Simulation summary

Within DFT-PBEsol, the Ti-Cu-Al compound TiCu₂Al in No. 10 is found to have a volume of 13.7 Å³ per atom. Experimentally, TiCu2Al (Fm-3m) has a volume of 13.66 Å³/atom (diffraction).
Pb2Sb2O4IBr in Pm was studied in r²SCAN+rVV10, where its hole mass (harmonic mean over directions) equals 1.167 m_e and its energy of mixing from PbSbO2I and PbSbO2Br in the P21/m structure equals 4.178 meV/atom.
Within DFT-r2SCAN, the Ti-W-Cu compound TiWCu in No. 129 is found to have a resistivity from phonons at 300 K (in the basal plane) of 11.70 μΩ cm, a resistivity from phonons at 300 K (along c) of 23.39 μΩ cm, an electron-phonon coupling constant λ of 0.267 and an electrons' mean free path at 300 K of 9.536 nm.
the Sc-Pd-Zn-Sn compound ScPdZnSn in No. 216 was studied in DFT-HSE06 (remark: without LO-TO splitting), where its top optical phonon equals 208 cm⁻¹.
Within DFT-PBEsol, RbTlInNbTe₄ in No. 23 (remark: without LO-TO splitting) is found to have a top optical phonon of 267 cm⁻¹.
the Fe-Al-Sn compound Fe₃Al₂Sn in No. 164 was studied in DFT-r2SCAN (remark: doubtful; without LO-TO splitting), where its top optical phonon equals 303 cm⁻¹.
Within DFT-PBEsol, magnesium cadmium sulfide (Mg₃CdS₄) in No. 65 is found to have an energy of formation of -1.24 eV per atom.
AlGeO₃ in No. 162 was studied in LAK, where its hole mass (harmonic mean over directions) equals 0.723 m_e.
Within LDA+SOC, the La-Rh-Au compound La₂RhAu in No. 160 is found to have an energy of formation of -0.65 eV per atom.
Ag₃TaSSe₃ in No. 160 (-1.5% (0001) biaxial strain) was studied in DFT-HSE06, where its calculated band gap equals 2.42 eV.
BaCdOS in No. 186 was studied in DFT-r2SCAN (remark: without LO-TO splitting), where its top optical phonon equals 521 cm⁻¹.
Within MS-B86bl, the Ti-Rh-Cu-Al compound TiRhCuAl in No. 216 is found to have an energy of formation of -0.68 eV per atom.
Within PBEsol+D3(BJ), pyrite-type MgO₂ ((001)-plane biaxial strain: -1.5%, cell clamped out of plane) (remark: without LO-TO splitting) is found to have a top optical phonon of 931 cm⁻¹.
Pb₂Mg₂S₃Se in No. 166 was studied in DFT-r2SCAN, where its energy of formation equals -1.10 eV per atom.
Within DFT-PBEsol, LaCuP2 in I-4m2 is found to have a calculated band gap of 0.00 eV.
KLiPdCl6 in P312 was studied in DFT-r2SCAN, where its lowest optical phonon at the zone centre (negative if imaginary) equals 46.28 cm⁻¹, its mean electronic relative permittivity equals 3.313 and its long-wavelength refractive index (mean over directions) equals 1.820.